First-principles data

compound & symmetry & system & method & magnetic moment [Bohr magnetons per atom] & experimental value \\
\hline
tetragonal FeRuCaGe$_2$ & I-4m2 & - & MS-B86bl & 0.47 & - \\
rhombohedral IrBaF$_6$ & R-3m & - & r²SCAN & 0.12 & - \\
trigonal MoV$_2$O$_6$ & P-31m & - & HSE03 & 0.44 & - \\
hexagonal NiCsF$_3$ & P6$_3$/mmc & ↑↓↑↓ spin stacking of (0001) planes & GGA-PBEsol & 0.00 & NiCsF3 (phase not stated): saturation moment per atom = 0.12 μB (4.2 K, not the form ordering near 2.7 K) \\
FeCo2Ga & Fm-3m & at 1.5 GPa & BEEF-vdW & 1.25 & FeCo2Ga (Fm-3m) at ambient pressure: net moment = 1.26 μB/atom \\
hexagonal InPtTi & P-62m & - & LDA & 0.00 & - \\
tetragonal FeRbCs$_2$F$_6$ & I4/m & ↑↓↑↓ spin stacking of (110) planes & HSE & 0.00 & - \\
monoclinic Au$_5$Cr & Pm & - & HSEsol & 0.00 & - \\
hexagonal AlCr$_4$N$_3$ & P6$_3$/mmc & - & AM05 & 0.99 & - \\
NiAgB2Br8 & P-3m1 & - & vdW-DF-C09 & 0.08 & - \\
orthorhombic Co$_2$La$_2$O$_5$ & Pbam & - & GGA-PBEsol & 0.31 & - \\
tetragonal Pt$_2$MnZr & I-4m2 & ↑↑↓ & HLE17 & 0.32 & - \\
monoclinic GeCu$_3$O$_4$ & Pc & lattice parameters set to SnCu$_3$O$_4$ values & r²SCAN & 0.13 & - \\
rhombohedral FeBr$_3$ & R-3 & - & HISS & 0.00 & - \\
rhombohedral Cu$_4$Ag$_2$Ni & R3m & P = 10 GPa & GGA-PBEsol & 0.00 & - \\
rhombohedral V$_3$PO$_7$ & R3m & magnetic moments in a 120° arrangement & GGA-PBEsol & 0.00 & - \\